Simulation summary

1T-tantalum diselenide, (0001) in-plane biaxial strain of -4.5%, no out-of-plane cell relaxation; DFT (LDA); lowest optical phonon frequency at Γ (imaginary shown as negative) 162.9 1/cm
scandium gallium aluminum oxide Sc2GaAlO6 (P-6m2, hexagonal), at 16 gigapascals; DFT (LDA); a 3.162 Å; lattice parameter c 11.22 Å; theoretical density 4.831 g/cm^3; avg. NN distance r_NN 1.878 Å; min. O–1NN distance 1.798 Å; maximum first-shell O–neighbour separation r_max 2.063 Å
Hf2ZrGeO8 (Pmm2, orthorhombic); DFT (LDA); ΔE_f -3.33 eV atom⁻¹
InS, sheet, -0.8% uniaxial strain in its plane, at right angles to a shortest lattice vector; PBEsol+D3(BJ); CBM depth below vacuum 4.58 eV
ScIn3B2N6 (Cm, monoclinic); SCAN; calculated bandgap 0.71 eV
AlGaNAs (Cm), Cm order with 56% unlike pairs; DFT-PBEsol; ΔE_f -0.35 eV atom⁻¹
Ti2Sn3S5Se5 (P3m1, trigonal), under biaxial strain of +1.5% in the (0001) plane; PBE+D3(BJ); a 3.699 Å; lattice parameter c 28.87 Å; theoretical density 4.889 g/cm^3; avg. NN distance r_NN 2.589 Å; min. S–1NN distance 2.456 Å; maximum first-shell S–neighbour separation r_max 2.597 Å
NbW2 (P-3m1); revPBE; ΔE_f 0.38 eV atom⁻¹
barium strontium zirconium oxide BaSr2Zr3O9 (P4/mmm, tetragonal); rigid-ion Morse (force field); bulk modulus 181 GPa
ZrTiVSi3 (Amm2); DFT-PBEsol; average volume per atom 15.1 Å^3/atom
bromellite (beryllium oxide), [0001]–[11-20] shear strain: +3.38%; DFT-PBE; one-third of the trace of the high-frequency dielectric tensor 3.097 [measured: unstrained BeO (P63mc): electronic permittivity = 2.95 (square of refractive index)]
sodium lanthanum titanium selenide NaLaTi2Se6 (Amm2, orthorhombic); DFT-PBE; average volume per atom 25.8 Å^3/atom
sodium germanide NaGe2 (P-3m1, trigonal); PET-OMAD-S (machine-learned potential); average volume per atom 23.4 Å^3/atom
lithium bismuthate (LiBiO3) (R-3, rhombohedral); SevenNet-l3i5 (machine-learned potential); average volume per atom 13.1 Å^3/atom
Al2AsSb (P3m1); PBE+D4; lowest optical phonon frequency at Γ (imaginary shown as negative) 54.24 1/cm
iron cobalt boride FeCoB (Ima2, orthorhombic), under biaxial strain of -1.5% in the (001) plane; DFT (LDA); maximum first-shell Co–neighbour separation r_max 2.638 Å; strain component in the direction normal to (001) 1.399 %
strontium diazenide (SrN2) (I4/mmm, tetragonal); PBEsol+D3(BJ); ΔE_f -0.73 eV atom⁻¹
lanthanum titanium oxide La2TiO5 (Pnma, orthorhombic), uniaxial strain ε = +0.8% along [100]; DFT-r2SCAN; elastic strain energy 0.303 meV per atom; uniaxial stress (tension positive) 0.933 GPa
ordered Sc0.5Al0.5N (P3m1, trigonal), keeping the InAlN2 lattice; DFT-PBE; lowest optical phonon frequency at Γ (imaginary shown as negative) 186.0 1/cm; one-third of the trace of the high-frequency dielectric tensor 5.935; direction-averaged n(0) 2.436; refractive index difference n_e − n_o -0.023
CrFeP2 (P-3m1); DFT (LDA) (remark: doubtful: it includes the strain energy of another functional's geometry); ΔE_f -0.55 eV atom⁻¹
vanadium aluminum oxide VAl3O6 (R3, rhombohedral), under biaxial strain of -3% in the (0001) plane; DFT-PBE; strain component in the direction normal to (0001) 1.998 %
intermetallic Ta2VMn (P2/m, monoclinic), under biaxial strain of -2% in the (001) plane; DFT (LDA); average volume per atom 14.1 Å^3/atom
intermetallic Sc5Co2In4 (Pbam, orthorhombic); DFT-PBE; total magnetic moment per atom 0.00 μB/atom
CaMnSi (P4/nmm), +0.75% uniaxial strain along [001]; revPBE; density of states N(E) averaged over approximately E_F ± 0.2 eV 0.670 states/eV per atom; near-E_F spin polarization -33.07 %; highest spin moment of any atom 2.482 μ_B [measured: unstrained CaMnSi (P4/nmm): ordered moment = 3.27 μB (powder, for Mn, neutron diffraction)]